1. LiInO2 (space group P3m1): r2SCAN cell volume per atom 11.8 A^3/atom
2. hexagonal ZrAgZn intermetallic (space group #187): SevenNet-0 (machine-learned potential) cell volume per atom 18.6 A^3/atom
3. monoclinic NiP2O6 (nickel metaphosphate) (space group #12): HSE06 cell volume per atom 12.9 A^3/atom
4. monoclinic Ge2Si2TiZr (space group #5): PBEsol cell volume per atom 15.8 A^3/atom
5. wurtzite ZnS (space group P63mc), -2.4% uniaxial strain along [11-20]: PBEsol cell volume per atom 19.1 A^3/atom; vs measured: unstrained ZnS (P63mc): volume = 19.81 Å³/atom (diffraction)
6. trigonal CGe3 (space group #156), -0.8% isotropic strain within the (10-10) plane: r2SCAN cell volume per atom 16.9 A^3/atom
7. hexagonal iridium boride Ir2B (space group #194): r²SCAN+SOC cell volume per atom 11.8 A^3/atom
8. monoclinic zinc cadmium telluride ZnCdTe2 (space group #8): HSE06 cell volume per atom 32.0 A^3/atom
9. orthorhombic lithium iron fluoride LiFeF4 (space group #65), [100] axis strained uniaxially by +0.8%: r2SCAN cell volume per atom 10.8 A^3/atom
10. tetragonal I5K2P (space group #107): mBEEF cell volume per atom 44.4 A^3/atom
11. tetragonal Al3As2N (space group #119), +1.5% isotropic strain within the (001) plane: r2SCAN cell volume per atom 17.9 A^3/atom
12. hexagonal zirconium molybdenum carbide Zr2MoC (space group #187): r2SCAN cell volume per atom 16.8 A^3/atom
13. rocksalt magnesium selenide (space group #225), [001] axis strained uniaxially by +3.6%: r²SCAN+D3(BJ) cell volume per atom 20.5 A^3/atom
14. rhombohedral Al2NP (space group #160), -1.2% isotropic strain within the (0001) plane: r²SCAN+D3(BJ) cell volume per atom 14.5 A^3/atom
15. monoclinic As3Mg2SbZn4 (space group #8): PBEsol cell volume per atom 19.8 A^3/atom
16. rhombohedral CsOsF6 (cesium hexafluoroosmate(V)) (space group #148), [1-100] axis strained uniaxially by -1.5%: PBEsol (remark: doubtful: two programs disagree under PBEsol) cell volume per atom 18.2 A^3/atom